Calculated properties

Within GGA-PBE, rock salt strontium sulphide (Fm-3m) is found to have a mean atomic volume of 27.8 A^3/atom. As measured, SrS (Fm-3m) has a volume of 27.26 Å³/atom (diffraction). Within BEEF-vdW, Rb2Zn3(SeO3)4 (P2_1/c) is found to have a mean atomic volume of 19.1 A^3/atom. As measured, it has a volume of 17.32 Å³/atom (293 K, diffraction). Ba5Nb4O15 (P-3m1) was studied in optB88-vdW, where its a equals 5.824 angstrom and its lattice constant c equals 11.825 angstrom. Measurements on it find a = 5.79, c = 11.75 Å (Ba5Ta4O15 type). Within r²SCAN, hcp Hf (P63/mmc) is found to have an a of 3.194 angstrom and a lattice constant c of 5.039 angstrom. Experimentally, it has a = 3.188, c = 5.042 Å (α, hcp, 273 K). α-quartz germania was studied in HSEsol, where its mean atomic volume equals 13.6 A^3/atom. Experiment gives it a volume of 13.53 Å³/atom (diffraction). Ti2GaN (P6_3/mmc) was studied in AM05, where its G_iso equals 119 GPa, its E (polycrystalline average) equals 291 GPa, its polycrystalline Poisson's ratio ν equals 0.218, its stiffness matrix element C11 equals 326 GPa, its stiffness matrix element C12 equals 86.7 GPa and its stiffness matrix element C13 equals 105 GPa. Within r2SCANh, Bi7O5F11 (C2) is found to have a calculated smallest direct gap of 5.31 eV. As measured, it has a band gap of 4.05 eV (UV-vis diffuse reflectance). Within GGA-PBE, LaIr3 (R-3m) is found to have a net magnetic moment μ of 0.00 μ_B/atom. Within r2SCAN+D3, gallium(III) phosphide (GaP) is found to have a G_iso of 58.6 GPa, an E (polycrystalline average) of 145 GPa, a polycrystalline Poisson's ratio ν of 0.234, a stiffness matrix element C11 of 145 GPa, a stiffness matrix element C12 of 63.1 GPa and a stiffness matrix element C13 of 63.1 GPa. Experiment gives it a shear modulus of 56.5 GPa, a Young's modulus of 140 GPa, a Poisson's ratio of 0.31 (single crystal), a C11 of 141.4 GPa (single crystal, 300 K) and a C12 of 62.03 GPa. Within AM05, AlTi4N3 (P6_3/mmc) (remark: the same as without the splitting, since it is a metal in AM05) is found to have a highest phonon frequency as q → 0 including the nonanalytic term of 622 1/cm. diindium tritelluride (In2Te3) (Imm2) was studied in HSE, where its mean atomic volume equals 37.2 A^3/atom. As measured, In2Te3 (F-43m) has a volume of 35.18 Å³/atom (diffraction). CdCl2-type NiI2 (R-3m) was studied in BLYP (remark: it relaxed far from the starting structure), where its ε(0) equals 5.6. As measured, it has a static permittivity of 6.2 (along c, infrared reflectivity). Within vdW-DF2, rock salt niobium monocarbide (remark: without LO-TO splitting) is found to have a maximum zone-center phonon frequency (no LO-TO splitting) of 458 1/cm. In experiments on it, the zone-centre TO phonon is 17 THz (zone-centre optical mode, TO and LO not distinguished). Within PET-OMat, Reuss's bound at 300 K, on a structure that the potential relaxed and DFT didn't, germanium (Ge) is found to have an incompressibility of 53 GPa. Measurements on Ge (Fd-3m) find a bulk modulus of 75 GPa (diamond, single crystal, adiabatic). Within r²SCAN, rock salt rubidium iodide is found to have an incompressibility of 11 GPa. When it is measured, the bulk modulus is 10.49 GPa (298 K, isothermal). Within r2SCAN+rVV10, Sc3CrO6 (R-3) is found to have a mean atomic volume of 11.3 A^3/atom. cesium manganese tribromide (CsMnBr3) (P6_3/mmc) was studied in PBE0, where its G_iso equals 4.06 GPa, its E (polycrystalline average) equals 10.9 GPa, its polycrystalline Poisson's ratio ν equals 0.349, its stiffness matrix element C11 equals 21.6 GPa, its stiffness matrix element C12 equals 7.5 GPa and its stiffness matrix element C13 equals 4.0 GPa. columbite manganese niobate was studied in r2SCAN+D4, where its calculated E_g equals 2.05 eV. Bi4O3(BO3)2 (P2_1/c) was studied in HSEsol, where its ε(0) equals 48.4. Within GGA-PBE, ThOS (P4/nmm) is found to have a mean atomic volume of 17.9 A^3/atom. When ThOS (P4/nmm) is measured, the volume is 17.66 Å³/atom (diffraction). Nd3Te4 (I-43d) was studied in r2SCAN+D4, where its a equals 9.520 angstrom. Measurements on it find a = 9.43 Å (diffraction). paratellurite (tellurium dioxide) (on the r2SCAN structure) was studied in HSE06 with spin-orbit coupling, where its calculated smallest direct gap equals 4.11 eV. In the lab, TeO2 (P41212) shows a smallest direct gap of 3.79 eV (alpha-TeO2 (paratellurite), powder, diffuse reflectance spectroscopy). Within HSE, indium(III) fluoride (InF3) (R-3c) (on the r2SCAN structure) is found to have a calculated smallest direct gap of 6.47 eV. As measured, InF3 (R-3c) has a band gap of 8.2 eV. zinc-blende BP (F-43m) was studied in LDA, where its a equals 4.491 angstrom. Experimentally, BP (F-43m) has a = 4.54 Å (cubic).